Calculated properties

According to DFT-r2SCAN, WGe2 (Pnma) has a formation energy of 0.07 eV/atom.
At the r²SCAN+rVV10 level, Cs3ZnBr5 (I4/mcm) shows a formation energy of -1.77 eV/atom.
According to HSEsol, Tl24Mg3BeCl32 (Pm-3m) has a formation energy of -1.17 eV/atom.
At the DFT-r2SCAN level, Y3Sc2Ga3O12 (Ia-3d) shows a formation energy of -3.26 eV/atom.
At the DFT-r2SCAN level, Bi12In3TiO28 (P1) shows a formation energy of -1.40 eV/atom.
At the DFT-r2SCAN level, Cu6ZnAl3 (P21/m) shows a formation energy of -0.20 eV/atom.
According to DFT-r2SCAN, AuBaAs (P6_3/mmc) has a formation energy of -1.09 eV/atom.
At the DFT-r2SCAN level, MoLiN2 (R3m) shows a formation energy of -0.62 eV/atom. When MoLiN2 (R3) is measured, the formation enthalpy is -390 kJ/mol (high-temperature calorimetry).
At the DFT-r2SCAN level, MgP2 (C2/c) shows a formation energy of -0.45 eV/atom.
According to DFT-r2SCAN, ternesite (Ca5Si2O12S) has a formation energy of -3.04 eV/atom.
At the DFT-r2SCAN level, NiLa2Sb2 (P6_3/mmc) shows a formation energy of -1.17 eV/atom.
According to DFT-r2SCAN, Al2Ag2La (P4/nmm) has a formation energy of -0.38 eV/atom.